First-principles data

Q: What does r²SCAN give for Sc2TiN3 (I4/mmm)?
A: The ΔH_f is -2.09 eV per atom.

Q: What does HSE give for tetragonal perovskite TiSnO3 (P4mm)?
A: The ΔH_f is -2.33 eV per atom.

Q: What does r²SCAN+rVV10 give for Sc3C2 (R-3m, #166)?
A: The ΔH_f is -0.59 eV per atom.

Q: What does r²SCAN give for LaRuSi2 (P21/m)?
A: The ΔH_f is -0.88 eV per atom.

Task: estimate the r²SCAN+rVV10 result for Sc4SbTe3 (P6_3/mmc, #194).
Answer: ΔH_f -1.33 eV per atom

Q: What does r²SCAN+rVV10 give for KCdAuSe2 (Cmme, #67)?
A: The ΔH_f is -0.76 eV per atom.

Q: What does r²SCAN give for La2WN3 (C2/c)?
A: The ΔH_f is -1.29 eV per atom.

Task: estimate the vdW-DF-cx result for Rb3Ga2As2 (R-3m, #166).
Answer: ΔH_f -0.22 eV per atom

Q: What does r²SCAN give for DyFe2Co2B (Cmm2, #35)?
A: The ΔH_f is -0.25 eV per atom.

Task: estimate the r²SCAN result for Rb4CdCl6 (R-3c, #167).
Answer: ΔH_f -2.03 eV per atom
In the lab, it shows a formation enthalpy of -2180 kJ/mol, or -2.054 eV per atom (by solution calorimetry).

Task: estimate the HSE result for NaSnSbTe3 (P3m1, #156).
Answer: ΔH_f -0.42 eV per atom

Task: estimate the r²SCAN result for CoC4N2H4Cl2 (Cmmm).
Answer: ΔH_f -0.25 eV per atom

Task: estimate the r²SCAN result for MoMn3B4 (Pmm2, #25).
Answer: ΔH_f -0.47 eV per atom

Q: What does r²SCAN give for RbY3S4 (P63/mmc)?
A: The ΔH_f is -2.20 eV per atom.

Task: estimate the r²SCANh result for Be3As2 (P-3m1).
Answer: ΔH_f -0.01 eV per atom

Q: What does r²SCAN give for Yb2ZnSe4 (Fd-3m, #227)?
A: The ΔH_f is -1.52 eV per atom.

Q: What does r²SCAN give for Na3B7O12 (P-1)?
A: The ΔH_f is -2.55 eV per atom.

Q: What does r²SCANh give for VO (vanadium(II) oxide) (Pmmn, #59)?
A: The ΔH_f is -2.53 eV per atom.
As measured, VO (Fm-3m) has a formation enthalpy of -432 kJ/mol, or -2.239 eV/atom (298 K).

Q: What does r²SCAN+rVV10 give for Ba2Ag2Se3 (C2/m, #12)?
A: The ΔH_f is -1.38 eV per atom.

Q: What does rev-vdW-DF2 give for SrCu4As2 (R-3m, #166)?
A: The ΔH_f is -0.36 eV per atom.

Task: estimate the r²SCAN result for Ag4Bi2O5 (Pnna, #52).
Answer: ΔH_f -0.67 eV per atom

Q: What does r²SCAN give for A15 Nb3Te?
A: The ΔH_f is -0.23 eV per atom.

Q: What does r²SCAN+rVV10 give for SrZrN2 (P4/nmm, #129)?
A: The ΔH_f is -1.62 eV per atom.

Task: estimate the r²SCAN result for BaHg2Bi (Fm-3m, #225).
Answer: ΔH_f -0.56 eV per atom